Computed values

Task: estimate the CHGNet 0.3.0 (machine-learned potential) result for SnMoO₄ (P2₁3) (remark: without LO-TO splitting).
Answer: highest Γ-point phonon frequency 820 cm⁻¹
Measurements on SnMoO4 (P213) find a highest zone-centre phonon of 911 cm⁻¹ (nanostructure, Raman).

Task: estimate the SG4 result for HgAg₂GeSe₂Te₂ (Fmm2) (remark: without LO-TO splitting).
Answer: highest Γ-point phonon frequency 240 cm⁻¹

Q: What does PBEsol give for Be3ZnS3Se (P3m1) (remark: without LO-TO splitting)?
A: The highest Γ-point phonon frequency is 628 cm⁻¹.

Task: estimate the GFN1-xTB (tight binding) result for ordered GaP₀.₂As₀.₈ (Imm2) (remark: without LO-TO splitting).
Answer: highest Γ-point phonon frequency 312 cm⁻¹

Q: What does r2SCAN give for ordered Mg₀.₅Hg₀.₅S (P4̄m2) (-1% uniaxial strain along [100]) (remark: without LO-TO splitting)?
A: The highest Γ-point phonon frequency is 350 cm⁻¹.

Task: estimate the HSE06 result for PdAu2Sn4 (R-3m) (remark: without LO-TO splitting).
Answer: highest Γ-point phonon frequency 174 cm⁻¹

Q: What does SG4 give for SnPdS₂ (R3̄m) (remark: without LO-TO splitting)?
A: The highest Γ-point phonon frequency is 231 cm⁻¹.

Q: What does PET-MAD-S 1.6 (machine-learned potential) give for ordered In₂S₂Te₀.₅Se₀.₅ (C2/m) (remark: without LO-TO splitting)?
A: The highest Γ-point phonon frequency is 315 cm⁻¹.

Q: What does PET-OMAD-S (machine-learned potential) give for Zn₄BeTe₅ (R3m) (remark: without LO-TO splitting)?
A: The highest Γ-point phonon frequency is 468 cm⁻¹.

Q: What does PBEsol give for Ag₂ScNaCl₆ (R3) (+1.5% biaxial strain in the (0001) plane, other dimensions held) (remark: without LO-TO splitting)?
A: The highest Γ-point phonon frequency is 276 cm⁻¹.

Q: What does r2SCAN give for PtAu5 (Cmmm) (remark: without LO-TO splitting)?
A: The highest Γ-point phonon frequency is 150 cm⁻¹.

Q: What does PBEsol give for Zn₂Hg₂BeTe₅ (R3m) (remark: without LO-TO splitting)?
A: The highest Γ-point phonon frequency is 467 cm⁻¹.

Q: What does PBEsol give for ordered Hg₀.₄Zn₀.₆Se₀.₈Te₀.₂ (R3m) (at 8 GPa) (remark: without LO-TO splitting)?
A: The highest Γ-point phonon frequency is 268 cm⁻¹.

Q: What does LDA+SOC give for Fr2KH3 (I4/mmm) (remark: without LO-TO splitting)?
A: The highest Γ-point phonon frequency is 688 cm⁻¹.

Q: What does HSE06 give for TiO2 (C2/m) (on the lattice of HfO2) (remark: without LO-TO splitting)?
A: The highest Γ-point phonon frequency is 697 cm⁻¹.
As measured, unstrained TiO2 (rutile, P42/mnm) has a highest zone-centre phonon of 24.78 THz (B2g mode, Raman scattering).

Q: What does r2SCAN+D3(BJ) give for PbPdS₄ (C2/m) (on the lattice of PdSnS4) (remark: without LO-TO splitting)?
A: The highest Γ-point phonon frequency is 334 cm⁻¹.

Task: estimate the r2SCAN result for NbScSrBaO₆ (Cm) (remark: without LO-TO splitting).
Answer: highest Γ-point phonon frequency 810 cm⁻¹

Task: estimate the r2SCAN+D3(BJ) result for NOClF₄ (I4cm) (remark: without LO-TO splitting).
Answer: highest Γ-point phonon frequency 2281 cm⁻¹

Task: estimate the SevenNet-0 (machine-learned potential) result for PtRu₂Sc₃ (P4/mmm) (remark: without LO-TO splitting).
Answer: highest Γ-point phonon frequency 239 cm⁻¹

Task: estimate the HSE06 result for Ru₂YGeSi (I4mm) (+3% biaxial strain in the (001) plane, other dimensions held) (remark: without LO-TO splitting).
Answer: highest Γ-point phonon frequency 364 cm⁻¹

Task: estimate the PBEsol result for MgPt₃O₆ (Cmmm) (remark: without LO-TO splitting).
Answer: highest Γ-point phonon frequency 727 cm⁻¹

Q: What does PBEsol give for IrNb₅ (Cmmm) (on the lattice of V5Ir) (remark: without LO-TO splitting)?
A: The highest Γ-point phonon frequency is 364 cm⁻¹.

Q: What does MACE-MPA-0 (machine-learned potential) give for In3Ga2As4Sb (R3m) (-1% biaxial strain in the (0001) plane) (remark: without LO-TO splitting)?
A: The highest Γ-point phonon frequency is 239 cm⁻¹.

Task: estimate the r2SCAN result for NbFeF₆ (Fm3̄m) (remark: doubtful: the run may have ended in a false, metastable or unconverged electronic or spin state; without LO-TO splitting).
Answer: highest Γ-point phonon frequency 872 cm⁻¹

Task: estimate the HSE06 result for Ta₃Sb₂ (R3̄m) (remark: without LO-TO splitting).
Answer: highest Γ-point phonon frequency 212 cm⁻¹

Task: estimate the PBEsol result for FeMgF₆ (R3̄) (remark: without LO-TO splitting).
Answer: highest Γ-point phonon frequency 614 cm⁻¹

Task: estimate the r2SCAN result for CuTaHf₂ (P4/mmm) (remark: without LO-TO splitting).
Answer: highest Γ-point phonon frequency 177 cm⁻¹

Task: estimate the EAM (force field) result for Ni7Al (I4/mmm) (+1.5% biaxial strain in the (100) plane, other dimensions held) (remark: without LO-TO splitting).
Answer: highest Γ-point phonon frequency 356 cm⁻¹

Task: estimate the PBEsol result for ZnCuPt₂ (Pmmm) (remark: without LO-TO splitting).
Answer: highest Γ-point phonon frequency 227 cm⁻¹

Task: estimate the PET-OMAD-S (machine-learned potential) result for GaHf₂Si₃ (R3̄m) (remark: without LO-TO splitting).
Answer: highest Γ-point phonon frequency 378 cm⁻¹

Q: What does r2SCAN give for Pt₃Ta₂ (I4/mmm) (remark: without LO-TO splitting)?
A: The highest Γ-point phonon frequency is 180 cm⁻¹.

Q: What does PBEsol give for Sc₆P₃TeSe₂ (C2/m) (remark: without LO-TO splitting)?
A: The highest Γ-point phonon frequency is 373 cm⁻¹.